crystal	symmetry	system	measured	theory	remark	result
NpCuSbO	P4/nmm, #129	+1.8% shear strain between [110] and [001]	-	PBEsol	-	net spin moment 0.8 μB per atom
cubic perovskite SrFeO3	Pm-3m	spins up-up-down	-	PBEsol	-	mean nearest-neighbour (NN) spacing 2.055 Å
GdAuOS	Cmme, #67	-	-	r2SCAN	-	net spin moment 1.8 μB per atom
BaSrHfS4	Cmmm	-	-	M08-HX	-	calculated VBM–CBM gap 3.9 eV
TaTi₃C₂Al₂	Pmm2, #25	-	-	PET-OMat-S (machine-learned potential)	without LO-TO splitting	highest phonon wavenumber at q = 0 (without LO–TO splitting) 716 1/cm
SrCuZnAs2	I-4m2	-	-	PET-MAD-S 1.6 (machine-learned potential)	-	mean atomic volume 20 Å³/atom
Ti₂Sn	P6₃/mmc, #194	+1.2% shear strain between [1-100] and [0001]	-	v2-sregTM	doubtful: the average over energy may be far from the value at the Fermi level itself, and can even change the other way	density of states N(E) averaged over approximately E_F ± 0.2 eV 0.558 states/eV per atom
δ-SnAu	-	-	-	HSE12	-	density of states N(E) averaged over approximately E_F ± 0.2 eV 0.276 states/eV per atom; avg. Fermi velocity v_F 13.88 10⁵ m/s
Ti₃NiS₆	R3̄, #148	+0.8% biaxial strain in the (0001) plane	unstrained Ti3NiS6 (R-3): volume 16.95 Å³/atom (diffraction)	r2SCAN	-	mean atomic volume 17 Å³/atom
Ca₄Au₂Se	P2₁/m, #11	-	-	MACE-MPA-0 (machine-learned potential)	-	formation energy -0.8 eV per atom
SO₃	R3̄c, #167	-	-	PBEsol	doubtful: two programs disagree under PBEsol	calculated VBM–CBM gap 1.8 eV
Cs₂K₂Zn₄Sb₃P	Cm, #8	-	-	HSE06	-	calculated VBM–CBM gap 0.8 eV
InAl2B2BiSb4	Imm2	-	-	r2SCAN	-	longest Bi bond length in the first coordination shell 2.822 Å
KScSiSe₂S₂	P2₁, #4	on the lattice of KYSiSe2S2	-	r2SCAN	doubtful	CBM effective mass 2.03 m_e
Mg₄LaGe₃	P4/mmm, #123	-	-	MS1	-	density of states N(E) averaged over approximately E_F ± 0.2 eV 0.315 states/eV per atom
C34H24Te2	C2/c	-	-	r2SCAN+D3(BJ)	doubtful: two programs disagree under rVV10	lattice constant a 29.13 Å; c-axis lattice parameter 17.68 Å
Zn₇HgSe₇Te	P3m1, #156	-1% uniaxial strain along [0001]	-	PET-OMat-S (machine-learned potential)	-	mean atomic volume 25 Å³/atom
HfTiAg10	I4/mmm	+1% uniaxial strain along [001]	-	optB88-vdW	-	density of states N(E) averaged over approximately E_F ± 0.4 eV 0.579 states/eV per atom
LaScAl₂O₆	P4/mmm, #123	at 3 GPa	-	PBEsol	-	harmonic average of the effective mass of holes over crystal directions 0.823 m_e
C₁₀H₁₈Br₂N₄Se₂Sn	P1̄, #2	-	-	rVV10	-	CBM effective mass 2.65 m_e
CsInBiH	P3m1, #156	-	-	r2SCAN+rVV10	-	mean atomic volume 33 Å³/atom
TaGe₂	Pnma, #62	+1.5% uniaxial strain along [100]	-	r2SCAN	-	density of states N(E) averaged over approximately E_F ± 0.4 eV 0.427 states/eV per atom; strain energy 2.495 meV atom⁻¹; uniaxial tensile stress (negative in compression) 3.363 GPa
CsCl-type MnRh	-	-	volume 14.10 Å³/atom (diffraction)	MACE-MPA-0 (machine-learned potential)	-	mean atomic volume 14 Å³/atom
LaCsSeTe	R3m, #160	-	-	PET-OMat-S (machine-learned potential)	-	C44 15.10 GPa; Hill-averaged Poisson ratio 0.266; polycrystalline P-wave velocity 3.073 km s⁻¹; speed of sound (shear waves, polycrystal) 1.736 km s⁻¹; Debye temperature from elastic wave velocities 167.7 K